Computed values

Q: What does HSE06 give for tetragonal HgAs2 [No. 92]?
A: The exothermicity of the O2 uptake reaction is 4.03 eV per molecule and the gravimetric O2 uptake in the first step is 13.7 %.

Q: What does r²SCAN give for VCrGe2 [Pnma] (no spin)?
A: The crystal density is 7.01 g/cm^3, the E_coh per atom is 4.00 eV per atom and the density of states at the Fermi energy is 0.674 per eV per atom.

Task: estimate the B3LYP result for CeTaN3 [Pnma].
Answer: volume per atom 12.8 A^3/atom

Task: estimate the r²SCAN result for SrCaNd2Co4 [Pm].
Answer: volume per atom 26.1 A^3/atom

Q: What does r²SCAN+U+rVV10 give for Bi2NiHfO6 [P-1]?
A: The net spin moment is 0.00 μB/atom.

Task: estimate the r²SCAN result for SrMoC [Pmmn].
Answer: volume per atom 22.4 A^3/atom

Task: estimate the r²SCANh result for rhombohedral V3Mg4O7 [No. 148].
Answer: calculated band gap E_g 3.01 eV

Q: What does r²SCAN+rVV10 give for trigonal AlMgSb [No. 156]?
A: The crystal density is 3.90 g/cm^3, the signed distance to the hull of all other phases (positive above) is 59 meV per atom, the E_coh per atom is 3.05 eV per atom and the density of states at the Fermi energy is 0.11 per eV per atom.

Task: estimate the rVV10 result for monoclinic P2S5 [No. 5].
Answer: net spin moment 0.00 μB/atom

Q: What does r²SCAN give for Co5Ir2Ga [Cmmm]?
A: The crystal density is 12.43 g/cm^3, the signed distance to the hull of all other phases (positive above) is 67 meV per atom, the E_coh per atom is 5.13 eV per atom and the density of states at the Fermi energy is 0.72 per eV per atom.

Q: What does r²SCAN+rVV10 give for monoclinic AlMn3MoAs4 [No. 12] (remark: the magnetic order is undecided)?
A: The maximum local magnetic moment is 3.73 μ_B, the saturation magnetisation μ_0M_s is 0.86 T, the absolute DOS spin polarization at E_F is 27 % and the ferromagnetic stabilization energy relative to the lowest competing magnetic order is 0.5 meV per magnetic atom.

Q: What does r²SCAN give for orthorhombic BeH5B (010) [No. 24]?
A: The surface energy is 0.22 J m⁻².

Task: estimate the rev-vdW-DF2 result for orthorhombic TiBaCs2Se5 [No. 62].
Answer: volume per atom 37.9 A^3/atom

Task: estimate the HSE06 result for triclinic Nb5FeO14 [No. 2].
Answer: enthalpy of formation -2.60 eV per atom

Q: What does r²SCAN give for Fe6Pd [P4/nmm]?
A: The crystal density is 8.48 g/cm^3, the signed distance to the hull of all other phases (positive above) is 13 meV per atom, the E_coh per atom is 4.61 eV per atom and the density of states at the Fermi energy is 0.69 per eV per atom.

Q: What does r²SCAN give for BaClF5 [I4/mcm]?
A: The volume per atom is 16.1 A^3/atom.

Q: What does r²SCAN give for trigonal WInO [No. 147]?
A: The crystal density is 10.32 g/cm^3, the E_coh per atom is 5.39 eV per atom and the density of states at the Fermi energy is 0.26 per eV per atom.

Task: estimate the r²SCAN result for ZnHf2O5 [P63/mmc].
Answer: net spin moment 0.00 μB/atom

Task: estimate the r²SCAN+U result for cubic double perovskite IrNiSr2O6.
Answer: calculated min. direct gap 0.74 eV

Task: estimate the r²SCAN+rVV10 result for orthorhombic Co2NbAs3 [No. 62].
Answer: enthalpy of formation -0.27 eV per atom

Task: estimate the HSE06 result for K2La4Al3Ta2WO18 [P-3].
Answer: enthalpy of formation -3.03 eV per atom

Task: estimate the r²SCAN result for cubic Ru2FeTi [No. 225].
Answer: net spin moment 1.03 μB/atom

Measurements on BaSb2 (P21/m) find a volume of 34.73 Å³/atom (293 K, diffraction).
Q: What does r²SCAN give for monoclinic BaSb2 [No. 14]?
A: The volume per atom is 38.9 A^3/atom.

Task: estimate the r²SCAN result for orthorhombic Li2B3O4N [No. 36].
Answer: enthalpy of formation -2.24 eV per atom